First-principles data

At the GGA-PBEsol level, trigonal O6Os2Sr (P-31m, no. 162) (under biaxial strain of +0.5% in the (0001) plane) (remark: without LO-TO splitting) shows a top zone-centre optical mode of 657 1/cm. According to GGA-PBEsol, trigonal C6Mo2NbTa3 (P3m1, no. 156) (remark: without LO-TO splitting) has a top zone-centre optical mode of 692 1/cm. In the lab, unstrained BN (zinc blende, F-43m) shows a highest zone-centre phonon of 1055 cm⁻¹ (UV Raman). At the GGA-PBEsol level, BN (F-43m) (+0.75% shear strain between [110] and [001]) (remark: without LO-TO splitting) shows a top zone-centre optical mode of 1057 1/cm. At the GGA-PBEsol level, monoclinic F8SrY2 (C2/m, no. 12) (-1.5% strain along the [001] axis, no transverse cell relaxation) (remark: without LO-TO splitting) shows a top zone-centre optical mode of 455 1/cm. According to GGA-PBEsol, trigonal K3Nb2O8Sc (P-3m1, no. 164) (remark: without LO-TO splitting) has a top zone-centre optical mode of 888 1/cm. According to r2SCAN+D3(BJ), Na2UO4 (I4/mmm) (remark: without LO-TO splitting) has a top zone-centre optical mode of 745 1/cm. As measured, unstrained O2Pb (P42/mnm) has a highest zone-centre phonon of 653 cm⁻¹ (Raman). According to GGA-PBEsol, pyrite-type O2Pb (+4.5% shear, axes [110] and [001]) (remark: without LO-TO splitting) has a top zone-centre optical mode of 541 1/cm. At the HISS level, CaZnGa2Al (I-4m2) (remark: without LO-TO splitting) shows a top zone-centre optical mode of 280 1/cm. According to r2SCAN+D4, tetragonal BeS4Zn3 (P-4m2, no. 115) (remark: without LO-TO splitting) has a top zone-centre optical mode of 570 1/cm. According to rigid-ion Morse (force field), rhombohedral alite (Ca3O5Si) (under biaxial strain of -1.2% in the (10-10) plane) (remark: without LO-TO splitting) has a top zone-centre optical mode of 988 1/cm. According to r2SCAN+D4, rhombohedral AuNa3Te2 (R-3c, no. 167) (remark: without LO-TO splitting) has a top zone-centre optical mode of 200 1/cm. According to GGA-PBEsol, tetragonal AsGa4P2Sb (I-4, no. 82) (remark: without LO-TO splitting) has a top zone-centre optical mode of 356 1/cm. When unstrained CuGaSe2 (chalcopyrite, I-42d) is measured, the highest zone-centre phonon is 273 cm⁻¹ (single crystal, E mode, Raman). At the GGA-PBEsol level, chalcopyrite CuGaSe2 (I-42d, no. 122) (under biaxial strain of +1.5% in the (110) plane) (remark: without LO-TO splitting) shows a top zone-centre optical mode of 237 1/cm. At the Stillinger-Weber (force field) level, rhombohedral ordered Hg0.5Cd0.5Se (R3m, no. 160) (remark: without LO-TO splitting) shows a top zone-centre optical mode of 254 1/cm. According to GGA-PBEsol, Mg2Cu3S4Te (R3m) (-1.5% uniaxial strain along [0001]) (remark: without LO-TO splitting) has a top zone-centre optical mode of 409 1/cm. At the PET-OMAD-S+D3(BJ) (machine-learned potential) level, Cs2SiClBr5 (I4mm) (remark: without LO-TO splitting) shows a top zone-centre optical mode of 387 1/cm. At the GFN1-xTB (tight binding) level, hexagonal Al3As2P (P6_3mc, no. 186) (remark: without LO-TO splitting) shows a top zone-centre optical mode of 429 1/cm. According to HSE, hexagonal GaPdZr (P-6m2, no. 187) (remark: without LO-TO splitting) has a top zone-centre optical mode of 223 1/cm. At the vdW-DF level, tetragonal AlGaS4Tl2 (I-42m, no. 121) (remark: without LO-TO splitting) shows a top zone-centre optical mode of 426 1/cm. According to SevenNet-0+D3(BJ) (machine-learned potential), tetragonal Cl4Cs2I2Te (I4/m, no. 87) (remark: doubtful: it relaxed to a cell whose proportions differ from the given one's by over 8%; without LO-TO splitting) has a top zone-centre optical mode of 249 1/cm. According to PET-OMat-S (machine-learned potential), HgCd3O4 (Pmmm) (-1.5% uniaxial strain along [010]) (remark: without LO-TO splitting) has a top zone-centre optical mode of 380 1/cm. At the GGA-PBEsol level, monoclinic O6SrV2 (C2/m, no. 12) (+2.4% biaxial strain in (010), no Poisson relaxation) (remark: without LO-TO splitting) shows a top zone-centre optical mode of 923 1/cm. According to r²SCAN, monoclinic CdCu2SSeSiTe2 (Cm, no. 8) (+1.2% shear, axes [100] and [010]) (remark: without LO-TO splitting) has a top zone-centre optical mode of 435 1/cm. At the r²SCAN level, cubic GeN4Si2 (Fd-3m, no. 227) (7.5 GPa) (remark: without LO-TO splitting) shows a top zone-centre optical mode of 988 1/cm. At the rVV10 level, Sb4O2S2TeSe (Cm) (+2% uniaxial strain along [010]) (remark: without LO-TO splitting) shows a top zone-centre optical mode of 534 1/cm. According to GGA-PBEsol, Al3B2As5 (R3m) (+2.4% biaxial strain in the (10-10) plane, other dimensions held) (remark: without LO-TO splitting) has a top zone-centre optical mode of 622 1/cm. At the HSE03 level, CaPdGa2Pb (I4mm) (remark: without LO-TO splitting) shows a top zone-centre optical mode of 179 1/cm. At the r²SCAN level, monoclinic As3Ba3In2P (C2, no. 5) (remark: without LO-TO splitting) shows a top zone-centre optical mode of 295 1/cm. At the MACE-MPA-0 (machine-learned potential) level, LuCo2Ge2 (I4/mmm) (remark: without LO-TO splitting) shows a top zone-centre optical mode of 269 1/cm. According to GGA-PBEsol, orthorhombic AsGa3InSb3 (Pmm2, no. 25) (+1.5% [100] uniaxial strain) (remark: without LO-TO splitting) has a top zone-centre optical mode of 232 1/cm. Experimentally, CrO2 (P42/mnm) has a highest zone-centre phonon of 682 cm⁻¹ (polarized Raman spectroscopy). According to r²SCAN, CrO2 (Pa-3) (remark: without LO-TO splitting) has a top zone-centre optical mode of 585 1/cm. According to r²SCAN, La2NiO2 (I4/mmm) (on the lattice of La2NiN2) (remark: without LO-TO splitting) has a top zone-centre optical mode of 541 1/cm.